Computed values

With GGA-PBE, we obtain for ordered CoGe0.625Si0.375 [No. 146] a calculated band-gap energy of 0.00 eV.

With HSE06 hybrid DFT, we obtain for HfZrTiGeO8 [No. 82] a calculated band-gap energy of 4.88 eV.

In experiments on InP (P63mc), the band gap is 1.42 eV (nanostructure, 300 K, photoluminescence). Calculations on wurtzite InP [No. 186] with GW (G₀W₀@PBE) yield a calculated band-gap energy of 1.06 eV.

Calculations on NiCuAl2 [No. 156] with GGA-PBEsol yield a calculated band-gap energy of 0.00 eV.

Calculations on Au2ZnGeS4 [No. 121] (at the lattice parameters of Au2ZnSnS4) with GGA-PBEsol yield a calculated band-gap energy of 0.00 eV.

Calculations on ordered Hf0.5Ti0.5B [No. 11] (+1% equibiaxial strain in (001)) with GGA-PBE yield a calculated band-gap energy of 0.00 eV.

With DFT-LDA, we obtain for CoPt2Ni [No. 156] (+1.5% equibiaxial strain in (0001)) a calculated band-gap energy of 0.00 eV.

With revTPSS, we obtain for Li2MnCoAs2 [No. 115] (-2.4% equibiaxial strain in (001)) a calculated band-gap energy of 0.00 eV.

Experimentally, unstrained HfO2 (phase not stated) has a band gap of 5.8 eV (approximate value). Calculations on HfO2 [No. 29] (+2% axial strain in the [100] direction) with GGA-PBEsol yield a calculated band-gap energy of 4.29 eV.

With r²SCAN0, we obtain for Hf2TiS3Se3 [No. 156] (under biaxial strain of +2.4% in the (0001) plane, other dimensions fixed) a calculated band-gap energy of 1.83 eV.

Measurements on TaSi2 (P6222) find a band gap of 0 eV (a metal, no gap). With WC, we obtain for hexagonal TaSi2 a calculated band-gap energy of 0.00 eV.

With DFT-LDA, we obtain for Mn2AuPdNi4 [No. 47] a calculated band-gap energy of 0.00 eV.

With HSE06@PBE, we obtain for MgCd2Zn3O6 [No. 21] (sheared by +4.5% between the [100] and [010] axes) a calculated band-gap energy of 1.99 eV.

Measurements on InS (Pnnm) find a band gap of 1.9 eV (single crystal, 300 K, optical measurements). With PBE0@PBE, we obtain for InS [No. 187] a calculated band-gap energy of 2.15 eV.

With GGA-PBE, we obtain for SnAsF [No. 216] (at a pressure of 6 GPa) a calculated band-gap energy of 0.00 eV.

Experiment gives BaCuSeF (P4/nmm) a band gap of 3.0 eV (optical measurement). Calculations on BaCuSeF [P4/nmm] with HSE06 hybrid DFT yield a calculated band-gap energy of 2.53 eV.

With PBEsol+D3(BJ), we obtain for ordered BiSbSe1.5S0.5Te [No. 8] a calculated band-gap energy of 0.46 eV.

As measured, CuBr (F-43m) has a band gap of 3.08 eV. With B3LYP, we obtain for zinc-blende CuBr a calculated band-gap energy of 2.55 eV.

With DFT-LDA, we obtain for Ru2PtNiSi4 [No. 6] a calculated band-gap energy of 0.00 eV.

Calculations on Y3GaN4 [No. 156] with SCAN yield a calculated band-gap energy of 1.02 eV.

With PBE0, we obtain for tetragonal PbTiO3 (-0.5% equibiaxial strain in (001)) a calculated band-gap energy of 3.94 eV.

Measurements on ZnS (P63mc) find a band gap of 3.85 eV (4H). Calculations on 4H-ZnS [P63mc] with DFT-LDA yield a calculated band-gap energy of 2.42 eV.

Calculations on ordered Li4Si0.5Ge0.5O4 [No. 38] (+1.6% axial strain in the [010] direction) with GGA-PBE yield a calculated band-gap energy of 4.53 eV.

Calculations on a sheet of SnBiSbS4 with GGA-PBE yield a calculated band-gap energy of 0.69 eV.

In experiments on unstrained Li2CO3 (C2/c), the optical gap is 7.5 eV (roughly, between 7.1 and 7.6 eV by the onset's assumed shape, at 295 K, by reflection electron energy loss spectroscopy). Calculations on zabuyelite (Li2CO3) [No. 15] (under biaxial strain of +2.4% in the (001) plane, other dimensions fixed) with GGA-PBE yield a calculated band-gap energy of 5.05 eV.

With PBEsol+D3(BJ), we obtain for ordered In0.5Ga0.5Sb0.75P0.25 [No. 160] a calculated band-gap energy of 0.00 eV.

With r2SCAN meta-GGA, we obtain for InBNP [No. 156] (at a pressure of 12 GPa) a calculated band-gap energy of 0.23 eV.

In the lab, unstrained ZrN (NaCl type, Fm-3m) shows a band gap of 0 eV (a metal, no gap). Calculations on rock-salt ZrN (-0.8% axial strain in the [110] direction) with rev-vdW-DF2 yield a calculated band-gap energy of 0.00 eV.

With PBE0@PBE, we obtain for Ca2CdSnCl8 [No. 99] (at a pressure of 3 GPa) a calculated band-gap energy of 3.44 eV.

Calculations on ordered InAs0.625Sb0.375 [No. 6] with DFT-LDA yield a calculated band-gap energy of 0.00 eV.

When Mg0.5Zn0.5O (alloy, P63mc) is measured, the band gap is 4.5 eV (film). With GGA-PBEsol, we obtain for ordered Mg0.5Zn0.5O [No. 156] (P3m1 ordering, 50% unlike pairs) a calculated band-gap energy of 1.73 eV.

With GW (G₀W₀@PBE), we obtain for Ge2SeTe [P21/m] (+3.6% shear strain between [010] and [100]) a calculated band-gap energy of 0.36 eV.